Computed values

When Ag2CuSn2 (I4/mmm) is calculated with LAK, the theoretical electronic band gap is 0.00 eV.
When SrSc2S4 (I422, no. 97) (at the lattice parameters of SrAl2S4) is calculated with HSE06 hybrid DFT, the theoretical electronic band gap is 2.53 eV.
We ran r2SCAN meta-GGA on Ba2SnBi2 (Ibam) (on the lattice of Ba2ZnBi2) and found that its theoretical electronic band gap is 0.00 eV.
We ran HSE06+D3(BJ) on TiPtO4 (Cmmm) (remark: doubtful) and found that its theoretical electronic band gap is 1.35 eV.
We ran HSE06 hybrid DFT on Ba2TaO4 (I4/mmm, no. 139) (+0.8% strain applied along the [001] axis) and found that its theoretical electronic band gap is 0.00 eV.
We ran HSE06 hybrid DFT on TiV2CrN4 (Imma, no. 74) (Imma ordering, 62% unlike pairs) (remark: doubtful) and found that its theoretical electronic band gap is 0.00 eV.
We ran WC on 2H-cuprous aluminate (biaxially strained by +1.5% in the (10-10) plane) and found that its theoretical electronic band gap is 1.70 eV.
When Mo2TaNbAs6 (Cm, no. 8) (at a pressure of 6 GPa) is calculated with HSE06 hybrid DFT, the theoretical electronic band gap is 0.00 eV.
When beta-MoSi2 (P6222) (+1.5% uniaxial strain along [0001]) is calculated with HSE06 hybrid DFT, the theoretical electronic band gap is 0.59 eV.
We ran vdW-DF2 on PbTiAs2O8 (C2/m, no. 12) (biaxially strained by +3% in the (010) plane) and found that its theoretical electronic band gap is 2.40 eV.
We ran B3PW91 on Sn2GeTe3 (C2/c, no. 15) and found that its theoretical electronic band gap is 0.73 eV.
We ran HSE06 hybrid DFT on Mg2HgZnSeTe3 (P1, no. 1) and found that its theoretical electronic band gap is 1.69 eV.
We ran SOGGA on Y2WMoSn2C (Cm, no. 8) and found that its theoretical electronic band gap is 0.00 eV.
When Au8Zn3 (C2/m) is calculated with HSE06 hybrid DFT, the theoretical electronic band gap is 0.00 eV.
We ran r2SCAN+rVV10 on ZrSnPtSe3Te3 (Cm) (+0.8% biaxial strain in the (100) plane) and found that its theoretical electronic band gap is 0.00 eV.
We ran LDA (VWN) on Y2Pt4PbGa (P-3m1) and found that its theoretical electronic band gap is 0.00 eV.
We ran B1WC on Ba3Mg2Cu2As4 (P-3m1) (-1% uniaxial strain along [11-20]) and found that its theoretical electronic band gap is 0.94 eV.
We ran r2SCAN+rVV10 on MoPt2Se5Te (Cm, no. 8) (uniaxially strained by +1.5% along [010], zero transverse strain) and found that its theoretical electronic band gap is 0.18 eV.
We ran optPBE-vdW on As4Te5 (P21/m, no. 11) and found that its theoretical electronic band gap is 0.53 eV.
We ran M06-2X on 2H-ScCuO2 (P63/mmc, no. 194) (+0.75% strain applied along the [0001] axis) (remark: doubtful: the step to a band edge, which was taken from another method's bands, may not hold here) and found that its theoretical electronic band gap is 7.01 eV. Measurements on unstrained ScCuO2 (3-layer polytype, R-3m) find an optical gap of 3.88 eV (powder, UV-vis absorption spectra).
When tin carbide (P63mc, no. 186) (+1.6% strain applied along the [11-20] axis) is calculated with HSE06@PBE, the theoretical electronic band gap is 1.48 eV.
We ran HSEsol on SrSc2FeO6 (R-3, no. 148) and found that its theoretical electronic band gap is 2.89 eV.
We ran r2SCAN+SOC on VTa8 (I4/mmm, no. 139) and found that its theoretical electronic band gap is 0.00 eV.
We ran v2-sregTM on Ti3Nb2Ru3 (Cmmm, no. 65) and found that its theoretical electronic band gap is 0.00 eV.
When Be2SSe (I-42d, no. 122) (biaxially strained by -1% in the (100) plane) is calculated with HSE06 hybrid DFT, the theoretical electronic band gap is 3.59 eV.
We ran HSE12s on magnesium boron nitride (P4/mmm, no. 123) (biaxially strained by +1% in the (001) plane) and found that its theoretical electronic band gap is 1.26 eV.
When GeSnS2Te2 (P-3m1, no. 164) is calculated with vdW-DF2, the theoretical electronic band gap is 0.00 eV.
When W3GaC2 (P63/mmc, no. 194) (at a pressure of 4 GPa) is calculated with HSE06 hybrid DFT, the theoretical electronic band gap is 0.00 eV.
We ran DFT-LDA on C8H2F4O4 (C2/m) (at 4.5 GPa) and found that its theoretical electronic band gap is 3.95 eV.
When Mg2SbAs3 (Cmc21, no. 36) (at a pressure of 1 GPa) is calculated with HSE06 hybrid DFT, the theoretical electronic band gap is 1.18 eV.
We ran PBE0 on Sr4GeSeI2 (P2/m, no. 10) and found that its theoretical electronic band gap is 1.34 eV.
When Ag2AlInS2Te2 (C2) is calculated with DD-r2SCANH, the theoretical electronic band gap is 1.78 eV.